DFT results

At the DFT (PBEsol) level, trigonal Hf$_2$Ni$_3$CuGa$_2$ (P3m1, No. 156) (+0.75% strain applied along the [0001] axis) shows a cell volume per atom of 14.1 Å3/atom. According to DFT-LDA, cubic PbTe (Pm$\bar{3}$m, No. 221) (at 3 gigapascals) has a cell volume per atom of 27.4 Å3/atom. When PbTe (Fm-3m) at ambient pressure is measured, the volume is 33.90 Å³/atom (diffraction). At the HSE06 hybrid DFT level, Ga2AlN2As (Imm2) shows a theoretical energy band gap of 0.00 eV. At the DFT (PBEsol) level, hexagonal TiNi$_7$ (P$\bar{6}$m2, No. 187) (lattice parameters set to VNi$_7$ values) shows a magnetization M of 0.15 μB/atom. At the HSE03 level, trigonal Sn$_3$S$_5$Te (P31m, No. 157) shows a theoretical min. direct gap of 1.680 eV. At the r2SCAN meta-GGA level, tetragonal Fe$_2$Pt$_3$Ni$_2$ (I4mm, No. 107) (remark: doubtful: it includes the strain energy of another functional's geometry) shows an enthalpy of formation of -0.17 eV per atom. According to HSE12s, tetragonal TaPd$_6$Zn (P4/mmm, No. 123) (at 3 gigapascals) has a cell volume per atom of 14.6 Å3/atom. According to TPSS, rhombohedral HfZrMoSe$_6$ (R3, No. 146) has an average DOS within approximately ±0.2 eV of the Fermi level of 0.383 states/eV per atom, a spin polarization around the Fermi energy of 70.80 % and a maximum local spin moment of 1.606 μB.